DFT results

- Ge3N4 (No. 159), (10-10)-plane biaxial strain: +2%: r2SCAN effective mass of electrons 0.24 m₀
- InSb: PBE (remark: without LO-TO splitting) highest-frequency Γ mode without LO–TO splitting 165 cm^-1 [lab value: highest zone-centre phonon 184.8 cm⁻¹]
- anatase-type ZrO2, uniaxially strained by +1% along [001]: HSE06@PBE calculated E_gap 5.9 eV [lab value: unstrained ZrO2 (P21/c): band gap 5.5 eV]
- Cu2CdSnO4 (No. 149): r2SCAN DOS within ~0.4 eV of EF 0.137 states/eV per atom, energy relative to the P-3m1 ordering -260.7 meV/atom
- TiMoS2Se2 (No. 156): LDA (remark: doubtful) DOS within ~0.2 eV of EF 0.212 states/eV per atom
- Zn4S3Se (No. 6), uniaxially strained by +0.75% along [001]: r2SCAN maximum first-shell S–neighbour separation r_max 2.358 Å, average lateral strain -0.211 %
- BiTaC2 (No. 160): MACE-MPA-0+D3(BJ) (machine-learned potential) (remark: doubtful: it relaxed to a cell whose proportions differ from the given one's by over 8%) volume 17 Å3/atom
- SrSnBi2 (No. 139), uniaxially strained by -1.6% along [110]: PET-OMAD-S (machine-learned potential) strain energy per atom 1.348 meV/atom, stress along the uniaxial loading direction (positive for tension) -0.921 GPa
- HgCdSe2 (No. 156): PET-OMat-S (machine-learned potential) minimum optical phonon frequency ω_min at the Γ point (imaginary modes negative) 28.47 cm^-1
- HfZr3C2N2 (No. 8), (001)-plane biaxial strain: -4.5%: LDA maximum first-shell C–neighbour separation r_max 2.306 Å, strain perpendicular to the (001) plane 2.724 %
- GaAlN2 (No. 156), (0001)-plane biaxial strain: +1.5%: PBEsol length of lattice vector a 3.194 Å, c 15.16 Å, crystallographic density Dx 4.638 g/cm^3, mean NN distance 1.921 Å, shortest bond length from N to its first coordination sphere 1.900 Å, maximum first-shell N–neighbour separation r_max 1.967 Å
- GeZnSSe (No. 38): PET-OMat-S (machine-learned potential) (remark: doubtful: it includes the strain energy of another functional's geometry) ΔEf -0.2 eV atom⁻¹
- rock-salt ZrN (Fm-3m): r2SCAN volume 12 Å3/atom [lab value: volume 11.99 Å³/atom (diffraction)]
- ScLiSTe (No. 25): PBEsol (remark: without LO-TO splitting) highest-frequency Γ mode without LO–TO splitting 407 cm^-1
- Pt6GeSb (I4mm): PET-OMAD-S (machine-learned potential) minimum optical phonon frequency ω_min at the Γ point (imaginary modes negative) 41.46 cm^-1
- HfZrSiN3 (No. 156): r2SCAN crystallographic density Dx 8.998 g/cm^3, mean NN distance 2.078 Å, length of lattice vector a 2.986 Å, c 8.120 Å, Si-site bond length averaged over the 6 nearest neighbours 1.992 Å